Calculated properties

Task: estimate the SevenNet-l3i5 (machine-learned potential) result for Li$_2$VNbS$_6$ (No. 148).
Answer: c$_{44}$ 41.81 GPa

Q: What does MACE-MPA-0 (machine-learned potential) give for CrVO$_3$ (No. 148)?
A: The c$_{44}$ is 84.33 GPa.

Q: What does PBEsol give for rock-salt VN (Fm-3m) (on the lattice of TiN)?
A: The c$_{44}$ is 119.8 GPa, the largest on-site spin moment is 0.000 Bohr magnetons, the ν$_H$ is 0.257, the speed of sound (longitudinal, polycrystalline) is 8.281 km/s, the speed of sound (shear waves, polycrystal) is 4.736 km/s and the θ$_D$ from the mean sound velocity is 744.9 K.
Measurements on VN (Fm-3m) find a C44 of 133 GPa (film, line-focus acoustic microscopy) and a Poisson's ratio of 0.256 (film, VRH average of measured elastic constants). Measurements on unstrained VN (Fm-3m) find a Debye temperature of 420 K (calorimetric).

Q: What does rigid-ion Morse (force field) give for Li$_8$GeO$_6$ (No. 148)?
A: The c$_{44}$ is 56.53 GPa, the ν$_H$ is 0.368, the speed of sound (longitudinal, polycrystalline) is 8.140 km/s, the speed of sound (shear waves, polycrystal) is 3.715 km/s and the θ$_D$ from the mean sound velocity is 616.0 K.

Q: What does PBEsol give for GeSi (Fm-3m)?
A: The c$_{44}$ is 13.20 GPa, the ν$_H$ is 0.358, the speed of sound (longitudinal, polycrystalline) is 5.211 km/s, the speed of sound (shear waves, polycrystal) is 2.449 km/s and the θ$_D$ from the mean sound velocity is 316.9 K.

Q: What does PET-OMat-S (machine-learned potential) give for Rb$_2$LiInCl$_6$ (No. 123)?
A: The c$_{44}$ is 6.32 GPa.

Task: estimate the SevenNet-0 (machine-learned potential) result for Ti2MoN3 (P-3m1).
Answer: c$_{44}$ 125.8 GPa, ν$_H$ 0.359, speed of sound (longitudinal, polycrystalline) 7.900 km/s, speed of sound (shear waves, polycrystal) 3.709 km/s and θ$_D$ from the mean sound velocity 581.2 K

Q: What does SevenNet-0 (machine-learned potential) give for Mn$_6$AlGaC$_2$ (No. 123)?
A: The c$_{44}$ is 21.00 GPa.

Q: What does SevenNet-0 (machine-learned potential) give for Sr$_2$TiN$_2$F$_2$ (No. 139)?
A: The c$_{44}$ is 22.74 GPa, the ν$_H$ is 0.297, the speed of sound (longitudinal, polycrystalline) is 5.567 km/s, the speed of sound (shear waves, polycrystal) is 2.990 km/s and the θ$_D$ from the mean sound velocity is 402.6 K.

Q: What does PBEsol give for L12 TiNi$_3$ (No. 221)?
A: The c$_{44}$ is 131.8 GPa, the ν$_H$ is 0.285, the speed of sound (longitudinal, polycrystalline) is 6.567 km/s, the speed of sound (shear waves, polycrystal) is 3.599 km/s and the θ$_D$ from the mean sound velocity is 533.2 K.

Q: What does MACE-MPA-0 (machine-learned potential) give for Y$_3$LuO$_6$ (No. 146)?
A: The c$_{44}$ is 67.57 GPa, the ν$_H$ is 0.301, the speed of sound (longitudinal, polycrystalline) is 6.072 km/s, the speed of sound (shear waves, polycrystal) is 3.239 km/s and the θ$_D$ from the mean sound velocity is 440.9 K.

Task: estimate the CHGNet 0.3.0 (machine-learned potential) result for Cd$_2$SSe (No. 115).
Answer: c$_{44}$ 14.27 GPa, ν$_H$ 0.424, speed of sound (longitudinal, polycrystalline) 3.423 km/s, speed of sound (shear waves, polycrystal) 1.244 km/s and θ$_D$ from the mean sound velocity 138.6 K